DFT results

| formula | symmetry | system | theory | remark | result | experimental value |
|---|---|---|---|---|---|---|
| NbRu2Ni | P4/mmm | -2.4% biaxial strain in the (100) plane | DFT (LDA) | - | D(E) averaged from about 0.2 eV below to about 0.2 eV above E_F 0.852 states/eV per atom; average v_F 4.221 10⁵ m/s | - |
| Ta2LiNaO6 | #146 | 100% unlike-species pairs, R3 ordering | DFT-PBEsol | - | calculated energy band gap 3.4 eV | - |
| MoPbSe3Te | #6 | - | r²SCAN+rVV10 | - | density 7.046 g/cm3; average nearest-neighbour interatomic distance 2.612 Å; cell parameter a 6.546 Å; b-axis lattice constant 3.602 Å; c lattice constant 7.160 Å; conventional unit-cell parameter β 111.2 deg | - |
| hexagonal diamond Si | P63/mmc | - | DFT-HSE06 | - | calculated energy band gap 1.1 eV | band gap = 1.2 eV (4-layer polytype, optical transmission) |
| In4GaN5 | I-4 | +2.4% biaxial strain in the (001) plane | HSE12 | - | volume per atom 15 Å³/atom | - |
| tungstic oxide | #113 | - | DD-RSH-CAM | - | calculated direct gap E_g,dir 3.059 eV | WO3 (P21/c): smallest direct gap = 3.5 eV (direct optical gap, photoelectrochemical) |
| NiPdFeV | #10 | - | DFT-PBEsol | - | D(E) averaged from about 0.2 eV below to about 0.2 eV above E_F 0.948 states/eV per atom; average v_F 2.761 10⁵ m/s; spin polarization P close to the Fermi level -6.85 %; Voigt–Reuss–Hill shear modulus 97.76 GPa; Young's modulus (Voigt–Reuss–Hill average) 253.0 GPa; largest on-site spin moment 2.480 Bohr magnetons | - |
| Co17La2 | #166 | - | DFT-PBEsol | - | D(E) averaged from about 0.4 eV below to about 0.4 eV above E_F 1.183 states/eV per atom; spin polarization P close to the Fermi level -64.26 %; Voigt–Reuss–Hill shear modulus 72.94 GPa; Young's modulus (Voigt–Reuss–Hill average) 191.0 GPa; stiffness matrix element C11 267.9 GPa; stiffness matrix element C12 126.0 GPa | - |
| manganese(II) nitride | #139 | under biaxial strain of +2% in the (001) plane | OFR2 | not the ground state | calculated energy band gap 0.0 eV | - |
| CuAgSbO3 | Pc | - | DFT-r2SCAN | - | lowest zone-centre optic mode frequency (negative when imaginary) 37.04 1/cm; relative permittivity ε_r (electronic contribution, averaged over directions) 6.303; directionally averaged long-wavelength refractive index 2.511 | - |
| Zn3HgSeTe3 | #38 | - | DFT-r2SCAN | - | average electron effective mass 0.10 m_0 | - |
| Mg3CuO4 | #166 | - | SevenNet-0 (machine-learned potential) | without LO-TO splitting | highest Γ-point phonon frequency 577 1/cm | - |
| NiMo2 | #140 | under biaxial strain of -1.6% in the (001) plane | DFT-r2SCAN | - | cell parameter a 5.827 Å; c lattice constant 4.857 Å; density 10.09 g/cm3; average nearest-neighbour interatomic distance 2.471 Å; shortest center-to-vertex distance in the Mo coordination polyhedron 2.492 Å; longest Mo–neighbour distance in the first coordination sphere 2.526 Å | - |
| C6H5BrN2 | #2 | at 2 gigapascals | optPBE-vdW | doubtful | average electron effective mass 4.14 m_0 | - |
| Ga4NiCo2Ir | #166 | - | DFT-HSE06 | - | calculated energy band gap 0.0 eV | - |
| SnAl4SiTe2 | #82 | - | PET-OMat-S (machine-learned potential) | - | formation energy -0.1 eV atom⁻¹ | - |
| germanium diselenide | #43 | under biaxial strain of +1.2% in the (100) plane | DFT-HSE06 | - | calculated energy band gap 2.6 eV | unstrained GeSe2 (amorphous): optical gap = 2.2 eV (optical absorption) |
| cyanobenzene | #7 | - | HSE06+D3 | - | calculated energy band gap 4.6 eV | - |
| germanium diarsenide | #205 | - | DFT-PBEsol | - | D(E) averaged from about 0.4 eV below to about 0.4 eV above E_F 0.367 states/eV per atom | - |
| NbMo2PtSe8 | P2/m | - | rev-vdW-DF2 | - | volume per atom 21 Å³/atom | - |
| Cu4Co8Nb3Hf | #221 | constrained to the HfNb3Co8Al4 lattice | rMS-RPBEl | - | D(E) averaged from about 0.4 eV below to about 0.4 eV above E_F 0.656 states/eV per atom | - |
| Al8As3Sb5 | #160 | 25% unlike-species pairs, R3m ordering | DFT-r2SCAN | - | calculated direct gap E_g,dir 0.907 eV | - |
| CaGeS2O8 | R-3m | - | DFT-PBEsol | - | volume per atom 12 Å³/atom | - |
| IrCo3 | #156 | - | DFT-r2SCAN | - | D(E) averaged from about 0.4 eV below to about 0.4 eV above E_F 0.893 states/eV per atom; spin polarization P close to the Fermi level -40.93 %; largest on-site spin moment 2.018 Bohr magnetons | - |
| manganese(II) hexafluorotitanate | #225 | under biaxial strain of -1.5% in the (111) plane | PBEsol+DMFT | - | maximum PM-phase persistent d-shell moment 4.890 Bohr magnetons; largest unscreened (instantaneous) d-shell local moment 4.901 Bohr magnetons | - |
| Zn4Cd4Se7Te | #25 | - | MS0 | - | average electron effective mass 0.10 m_0 | - |
| LaF2I | #166 | under biaxial strain of +1.5% in the (0001) plane | rev-vdW-DF2 | - | strain energy 4.701 meV per atom; ⟨σ_∥⟩ (tension positive) 2.185 GPa | - |
| Fe3MnSi4 | #146 | - | MACE-MPA-0 (machine-learned potential) | - | stiffness matrix element C44 119.8 GPa; Poisson's ratio (Voigt–Reuss–Hill average) 0.202; polycrystalline P-wave velocity 7.203 km/s; transverse wave speed c_T in a polycrystalline solid 4.400 km/s; Debye temperature from elastic constants 650.0 K | - |
| GaAuOS | #14 | - | mBJ | - | strong optical absorption onset E_onset at 10 μm⁻¹ 3.690 eV; spectral reflectance at 589 nm 16.13 %; n at 589 nm 2.342; absorption index k at 589 nm 0.000; n at 193 nm 2.017; absorption index k at 193 nm 1.455 | - |
| C16H22Br6F2N2Pb | #2 | - | BEEF-vdW | - | formation energy -0.3 eV atom⁻¹ | - |
| BiY4Te3 | #13 | - | DFT-PBEsol | - | volume per atom 29 Å³/atom | - |
| Ni3Fe2Mn5 | #123 | - | DFT-PBEsol | - | volume per atom 11 Å³/atom | - |